DFT results

| formula | space group | system | method | remark | result | expt. |
|---|---|---|---|---|---|---|
| ilmenite cadmium metastannate | - | (0001)-plane biaxial strain: -0.5% | PBEsol+D3 | - | harmonic average of the effective mass of holes over crystal directions 2.179 m_0; strain-induced change in total energy 0.595 meV/atom; average in-plane stress (tensile positive) -1.456 GPa | - |
| AlMnNiSn | F-43m | - | PW91 | - | magnetic moment per atom 0.92 Bohr magnetons per atom | - |
| IrSiV | F-43m | - | r²SCAN | - | D_calc 9.644 g/cc; mean nearest-neighbour (NN) spacing 2.475 Å; unit-cell parameter a 5.717 Å; average distance from the Ir site to its 8 nearest neighbors 2.475 Å | - |
| zinc-blende ScN | F-43m | - | WC | - | Voigt–Reuss–Hill shear modulus 44.26 GPa; Young's modulus (Voigt–Reuss–Hill average) 120.8 GPa; relative energy (rocksalt phase = 0) 379.6 meV/atom; Voigt-Reuss-Hill Poisson ratio ν_VRH 0.365; isotropic aggregate V_P 7.766 km s⁻¹ | - |
| S4SnZr | - | sheet, uniaxial strain of +2% in the sheet plane, transverse to the shortest primitive vector, no Poisson relaxation | MACE-MPA-0 (machine-learned potential) | - | strain-induced change in total energy 3.105 meV/atom; in-plane uniaxial stress (+ tensile, − compressive) 1.197 N/m | - |
| alpha-cristobalite silicon dioxide | P4_12_12 | - | PBEsol | - | frequency of the lowest Γ-point optical mode (negative values denote imaginary frequencies) 45.58 cm⁻¹ | - |
| Al2Ga3InN6 | P3m1 | - | PBE | - | atomic volume 12.1 A^3/atom | - |
| molybdenum disulphide | - | sheet, both in-plane lattice constants changed by -1.6% | r²SCAN | - | E_vac − E_VBM 6.12 eV | - |
| CsCu3S2 | C2/m | - | PBE+D4 | doubtful: it includes the strain energy of another functional's geometry | formation energy -0.48 eV per atom | - |
| cubic BaFeO3 | - | - | r²SCAN | - | DOS near E_F (about ±0.2 eV) 0.139 states/eV per atom; degree of spin polarisation around E_F 51.52 %; largest single-site spin moment (m_max) 3.413 Bohr magnetons | - |
| rubidium auride | Pm-3m | - | PBE | - | atomic volume 37.0 A^3/atom | volume = 34.64 Å³/atom (diffraction) |
| Ruddlesden-Popper barium orthoplumbate | I4/mmm | - | PBE | - | unit-cell parameter a 4.377 Å; c-axis lattice parameter 13.38 Å; D_calc 7.070 g/cc; mean nearest-neighbour (NN) spacing 2.297 Å | a = 4.305, c = 13.273 Å (K2MgF4 type), density = 7.34 g/cm³ (tetragonal) |
| Li2NbO6Ta | R3 | [0001] axis strained uniaxially by +1.6% | PBEsol | doubtful | conduction-band effective mass 1.35 m_0 | - |
| Si4VW | Cmmm | [100] axis strained uniaxially by -1% | PBEsol | - | atomic volume 12.9 A^3/atom | - |
| FeCoB2 | P21/m | +1.5% uniaxial strain along [001] | MACE-MPA-0 (machine-learned potential) | - | atomic volume 7.8 A^3/atom | - |
| KGdCr2O6 | P4/mmm | -3% biaxial strain in the (001) plane | PET-OMat-S (machine-learned potential) | - | strain-induced change in total energy 15.47 meV/atom; average in-plane stress (tensile positive) -7.543 GPa | - |
| Ga4P3Sb | R3m | - | PBEsol | - | calculated band gap 0.00 eV | - |
| S5TaV | C2/m | - | PBEsol | - | atomic volume 30.8 A^3/atom | - |
| K2La2O7Sr3 | Immm | - | PBEsol | - | calculated band gap 2.13 eV | - |
| BiPb2S6Sc | Fm-3m | - | optB86b-vdW | - | DOS near E_F (about ±0.2 eV) 0.623 states/eV per atom | - |
| C4CaZr | P-1 | - | r²SCAN | - | atomic volume 13.1 A^3/atom | - |
| AlCu | P-6m2 | (0001)-plane biaxial strain: +0.8% | LDA | - | atomic volume 13.0 A^3/atom | unstrained AlCu (C2/m): volume = 14.03 Å³/atom (diffraction) |
| Mo4SeS7 | Cm | +2.25% biaxial strain in the (001) plane | LDA | - | calculated band gap 0.79 eV | - |
| paraelectric CDP | - | under +1.12% shear between [001] and [010] | LDA | doubtful | harmonic average of the effective mass of holes over crystal directions 5.138 m_0 | - |